Computed values

transition-state theory on r2SCAN+rVV10 gives the reaction MoCl5 → MoCl4* + Cl* at a full inhibitor layer of trimethoxy(propyl)silane (bound by Si(nPr)(OMe)3 → SiC6H15O3* + ½ H2; 1.9 per nm²), less one molecule per cell, on clean (0001) facet of Ru (lateral cell area 1.57 nm², under 10 Pa of gas) (remark: not checked against measurements; other bonds change too; with estimated vibrations) a common logarithm of the rate coefficient for the reverse process (per second) at 400 °C of 7.8.
LAK on r2SCAN geometries predicts that a Ga atom (bonded to 5 O; 2.61 Å from the defect) at interstitial H (charge +1; as a hydroxyl; nearest metals Ga at 2.5 Å, Ga at 2.6 Å, Ga at 2.7 Å, In at 2.8 Å and Zn at 2.8 Å) in melt-quenched amorphous InGaZnO4 (quench rate 270 K/ps) (remark: such values missed their lab check; a learned potential made the glass) has a ⁷¹Ga quadrupole coupling constant (C_Q) of -33.2 MHz.
r2SCAN+rVV10 gives the 180° domain wall parallel to (10-10) in ZnO (wurtzite, P6_3mc) (IDB*, zigzag orientation, biaxial strain ε = -2% in the plane normal to [0001]) (remark: this method missed its lab check) an expansion across the domain wall of 7 pm.
r2SCAN+rVV10 predicts that the etch step (*Ge)SiCl3 + *Ge-Cl → *Ge-*Ge + SiCl4(g), where the two that stay were already bonded before the step (SiCl4 leaving, with a neighbour's Cl; once the site has reacted with 2 HCl) on Si0.5Ge0.5(100)(2×1) with two Cl per dimer (one on each atom) (at the Si atom initially coordinated to three Cl at 2.03, 2.03 and 2.04 Å and one Ge at 2.43 Å, breaking the 2.43 Å bond, 1.22 nm² supercell) (remark: includes the strain of a crowded layer; one random arrangement of the alloy) has a zero-point correction to the activation barrier of -0.02 eV.
transition-state theory on optB88-vdW//r2SCAN+rVV10 predicts that the reaction MoOF5* + H2 → MoHOF4* + HF on amorphous HfO2 (6.7 OH/nm²) after dissociative adsorption of MoF6 to MoF5* and F* (one surface O transferred to Mo in the relaxed product) (lateral cell area 1.19 nm², under 10 Pa of gas) (remark: not checked against measurements; one patch of a glass that a learned potential made; the precursor's own reaction is doubtful; with estimated vibrations) has an Arrhenius activation energy for product desorption into the gas phase at 250 °C of 0.58 eV and a log10 of the rate coefficient for desorption of the gaseous product in s⁻¹ at 250 °C of 10.2.
HSE06 hybrid DFT predicts that an As interstitial defect in B-Ta2O5 [C2/c] (using elemental reference phases for the atomic chemical potentials) (remark: a lower state may be missing; not checked against measurements) has an E_form at the VBM (q = +3) of -6.12 eV and an E_form at the VBM (q = -1) of 8.75 eV.
LAK on r2SCAN geometries predicts that an In atom (neighbours O at 2.08, 2.08, 2.20, 2.23, 2.29 and 2.50 Å; nearest metal Ga at 3.03 Å; 3.99 Å from the defect) at interstitial H (charge 0; as H on metal; nearest metals Zn at 1.8 Å, Ga at 2.2 Å, In at 2.5 Å, Ga at 3.2 Å and Ga at 3.4 Å) in non-crystalline In–Ga–Zn oxide with [In]:[Ga]:[Zn] = 2:3:1 (remark: a learned potential made the glass; the structure isn't a minimum in HSE06; this form is never the stable one in HSE06) has an atomic s spin population ρs in the PAW sphere of -0.002 electrons, a p-orbital spin population in the atom's PAW sphere of 0.001 electrons and a d-projected spin population within the atomic PAW sphere of 0.003 electrons.
G0W0 from r2SCAN + r2SCAN relaxation energies predicts that N on O's site in anatase TiO2 [I41/amd] (remark: an unsure finite-size correction; the host's gap is unsure; not converged with the cell's size; not checked against measurements) has a (5+/4+) charge transition level above the VBM of 1.57 eV.
r2SCAN meta-GGA predicts that the complex formed by a H interstitial defect and B substituting for Mg in rock-salt MgO (ground-state structure at each charge state q) (remark: not checked against measurements) has a defect relaxation volume for q = 0 of 4.5 Å³, a formation energy sensitivity to equibiaxial tensile strain in the (001) plane for the defect with charge 0, ∂E_form/∂ε of -64 meV/%, a rate of change of the formation energy with uniaxial-stress tensile strain along [110], q = 0, lowest value over orientations of -67 meV/% and a rate of change of the formation energy with uniaxial-stress tensile strain along [110], q = 0, highest value over orientations of 6 meV/%.
PBEsol on rescaled r2SCAN geometries gives a free-standing 0.8 nm diameter [110] nanowire of PtAl [P213] (24 atoms per repeat, as Al12Pt12, 300 K, current along the wire) (remark: not checked against measurements) a G_ball (ΔEF = -0.2 eV) of 3.32 G₀, a G_ball (ΔEF = -0.1 eV) of 2.54 G₀, a G_ball (ΔEF = +0.1 eV) of 2.32 G₀ and a G_ball (ΔEF = +0.2 eV) of 2.55 G₀.
optB88-vdW//rev-vdW-DF2 gives the reaction SiN(C(CH3)(NCH(CH3)2))(CH(CH3)2)* → iPr-amd* + Si* on Ni-terminated δ-Ni2Si(100) (axes b < a < c) (iPr-amd: N,N'-diisopropylacetamidinate) (remark: not checked against measurements; the surface itself rearranges) an energy of reaction with all species adsorbed separately of 0.17 eV.
HSE06 on r2SCAN geometries gives an O atom (bonded to 3 Ga; 2.56 Å from the defect) at interstitial H (charge +1; as a hydroxyl; nearest metals Ga at 2.5 Å, Ga at 2.5 Å, Ga at 2.7 Å, Ga at 3.3 Å and Ga at 3.5 Å) in In-Ga-O in the amorphous phase (In:Ga at. ratio 1:2) (remark: such values missed their lab check; a learned potential made the glass) a C_Q(¹⁷O) of 4.71 MHz.
ωB97M-V//ωB97X-D3(BJ) gives the gas-phase dissociative ionization e⁻ + BMe2(NH2) → BMe2 + NH2⁺ + 2 e⁻ (remark: not checked against measurements) a thermodynamic threshold (T = 0 K) of 16.98 eV.
PBE0-D3(BJ)//ωB97X-D3(BJ) predicts that the gas-phase dissociation SiH2(SMe2) → SiH(SMe2) + H (remark: not checked against measurements) has an energy required to break the bond at T = 0 K of 3.09 eV.
rev-vdW-DF2 predicts that the dissociation of adsorbed SiH4 into adsorbed SiH3 and H on the Si-terminated C54-TiSi2(111) surface precovered with 4.4 CH3CH(CH3)O/nm² (slab area 1.36 × 10⁻¹⁴ cm² per cell) (remark: this method missed its lab check on clean surfaces' barriers; the layer has a lower arrangement that the search missed; the surface itself rearranges; counts from the reactant's rearranged layer; the top may be too high, as its layer is in a higher form than the reactant's; the search may have missed a lower arrangement of the layer) has a transition-state energy referenced to the vapor-phase reactant of 0.54 eV.
r2SCAN+rVV10 predicts that the band of the Ga-O stretch of OH bonded to Ga (one mode per cell) at the reacting site after the step H2O(g) → OH* + H* (at two bonded surface atoms (bare Ga and bare N)) on clean GaN(10-10) (computational cell 1.3 nm² in area) (remark: the product may have lower forms) has a mean internuclear distance r of the bonds taking part in the stretch of 1.805 Å and a Cartesian interatomic force constant along the bond of 18.7 eV/Å².
transition-state theory on r2SCAN+rVV10 predicts that tetrakis(dimethylamido)molybdenum adsorbed on a full inhibitor layer of (dimethylamino)trimethylsilane (bound by SiMe3(NMe2) → SiC5H14N* + ½ H2; 2.0 per nm²) on bare Mo(110) (1.54 nm² cell) (remark: not checked against measurements; with estimated vibrations) has a decadic logarithm of the molecular desorption rate constant in s⁻¹ at 150 °C of 12.6.
B3LYP-D4/C-PCM predicts that the intermediate in the aqueous cleavage of the Si-Si bond of Si(SiH3)2F-SiH3 (a cluster model of silicon) by water (3 further explicit waters, in pure water, associative path; at this point: adduct) has a Si–Si_LG distance (LG: leaving group) of 2.352 Å, a d(Si–O) of the new bond of 1.894 Å and an angle between the newly bound group and the leaving group at the reaction center of 91 degrees.
ωB97M-V//ωB97X-D3(BJ) gives gaseous AlH(NHtBu) (name: (tert-butylamido)hydridoaluminium) an energy change of the cation on relaxation from the neutral geometry of -1.24 eV and an energy change of the anion on relaxation from the neutral geometry of -0.38 eV.
scalar-relativistic r2SCAN predicts that a neutral Zr atom interacting with a neutral Os atom in vacuum (state: lowest found, ratio: interaction energy / unscreened nuclear repulsion energy) (remark: not checked against measurements; r2SCAN's free Zr atom has a configuration that isn't the lowest in CCSD(T); lacks spin-orbit coupling, which matters here) has a screening function at an interatomic distance of 1.8 Å of -0.000166 and a screening function at an interatomic distance of 2 Å of -0.000257.
vdW-DF2 gives ZrCp(NMe2)3 adsorbed on bare W(110) (coverage 0.88 per nm², intact) a shortest adsorbate–surface N–W distance of 2.38 Å.
transition-state theory on optB88-vdW//r2SCAN+rVV10 gives the reaction Mo(CO)6 → Mo(CO)5* + CO at a full inhibitor layer of (dimethylamino)dimethyl(octyl)silane (bound by SiMe2(nOct)(NMe2) + H* → SiC10H23* + C2H7N; 2.7 per nm²), less one molecule per cell, on amorphous Al2O3 surface with an OH density of 7.2 nm⁻² (lateral cell area 1.11 nm², under 10 Pa of gas) (remark: not checked against measurements; an unconfirmed saddle; one patch of a glass that a learned potential made; the slab has a lower form; with estimated vibrations) an Arrhenius parameter Ea for the rate constant from the adsorbed state at 250 °C of 1.81 eV, a decadic logarithm of the rate coefficient in s⁻¹ for reaction out of the adsorbed state at 250 °C of -5.2, a common logarithm of the rate coefficient for the reverse process (per second) at 250 °C of 6.8 and a log10 of the fraction of impinging molecules that react at 250 °C of -15.4.
RPBE at r2SCAN's lattice predicts that the complex formed by a H interstitial defect and an In vacancy in zinc-blende InP [F-43m] (charge -2, C3v symmetry, local vibrational mode: the 3rd highest of 3, mostly of atoms other than the defect's H, in a phonon gap) (remark: its lab check passed, but had no case like this) has a harmonic wavenumber for a supercell of 64 lattice sites with single-k-point sampling of 200 1/cm.
DFT (PBEsol) gives Pca2₁ ZrO2 with In on 3.12% and Ta on 3.12% of the cation sites (stress-free, one Zr30InTaO64 SQS, most favourable unconstrained ferroelectric reversal path identified in a cell of 32 f.u.) (remark: not checked against measurements) a transition-state energy for polarization switching, relative to the initial polar state of 37.0 meV per formula unit.
transition-state theory on r2SCAN+rVV10 gives one Ar atom in H-containing amorphous SiOCN (11 at.% H, simulated as Si40O40N18C10H14) (bottleneck of one cell, ring = 7 Si + 2 N + 5 O, d(bottleneck center–nearest atom) = 1.81 Å in the unperturbed host, guest–host d_min = 2.50 Å for Ar···O) (remark: not checked against measurements; the glass is a bond-switching model; uncertain by an order of magnitude or more; a real film may be far more permeable) a decadic logarithm of the gas permeability coefficient in mol·m⁻¹·s⁻¹·Pa⁻¹ for that cell at infinite dilution and 200 °C of -42.6 and a decadic logarithm of the gas permeability coefficient in mol·m⁻¹·s⁻¹·Pa⁻¹ for that cell at infinite dilution and 400 °C of -34.2.
r2SCAN-D4/SMD//B3LYP-D4 with no outer waters and a literature proton hydration energy predicts that the ligand exchange [Zr(OH)4(H2O)2] + HCO3⁻ + H⁺ → [Zr(CO3)(OH)2(H2O)3] + H2O in water (ligand, in any protonation state: carbonate) (remark: not checked against measurements, and ωB97M-V/SMD's mean absolute error on binding constants is 8.1 log units) has a base-10 logarithm of the equilibrium constant at 25 °C of 11.7.
harmonic transition-state theory on r2SCAN+rVV10//rev-vdW-DF2 predicts that the reaction Al(CH3CH(CH2)CH3)2Cl* → Al(CH3CH(CH2)CH3)Cl* + CH3CH(CH2)CH3* on Al/Co-terminated CoAl(110) (remark: the same calculation in rev-vdW-DF2 missed its lab check on barriers; no saddle, as the path falls straight to the products; the slab's lower magnetic state isn't used) has a log10(k1/s⁻¹), forward step, T = 200 °C of 12.6, a log10(k1/s⁻¹), forward step, T = 300 °C of 12.6, a log10(k1/s⁻¹), forward step, T = 400 °C of 12.7, a log₁₀(k_−1/s⁻¹), reverse step, per site with θ = 1 for each reacting adsorbate, T = 300 °C of 7.0 and a log10 of the reaction probability per gas-surface collision at 300 °C of 0.0.
PBEsol on rescaled r2SCAN geometries gives RuAl [Pm-3m] a heat of formation of -0.6 eV/atom. In the lab, it shows a formation enthalpy of -124.1 kJ/mol (powder, direct synthesis calorimetry).
LAK on r2SCAN geometries predicts that an O atom (bonded to 2 In, 1 Ga and 1 Zn at 1.83 to 2.44 Å) in non-crystalline In–Ga–Zn oxide with [In]:[Ga]:[Zn] = 2:2:1 (undefected host, quenched structure no. 1) (remark: such values missed their lab check; a learned potential made the glass) has a C_Q(¹⁷O) of 2.66 MHz.
scalar-relativistic r2SCAN gives a neutral Cs atom interacting with a neutral Re atom in vacuum (most stable electronic state found) an ε_HOMO(R = 2.6 Å) of -2.97 eV, an ε_HOMO(R = 2.8 Å) of -2.60 eV and an ε_HOMO(R = 3 Å) of -2.28 eV.
LAK on r2SCAN geometries predicts that an O atom (bonded to 3 In and 1 Ga; 3.06 Å from the defect) at an O vacancy (charge 0; the missing O was bonded to 2 In and 1 Ga; nearest metals Ga at 1.6 Å, In at 1.8 Å, In at 1.9 Å, In at 3.1 Å and Ga at 3.3 Å) in amorphous In-Ga-Zn oxide (In:Ga:Zn = 4:2:3) (remark: such values missed their lab check; a learned potential made the glass) has a C_Q(¹⁷O) of -2.83 MHz.
ωB97M-V//ωB97X-D3(BJ) gives the reaction AsClBr2(g) → AsBr2(g) + Cl(g) (remark: not checked against measurements) an energy required to break the bond at T = 0 K of 3.09 eV.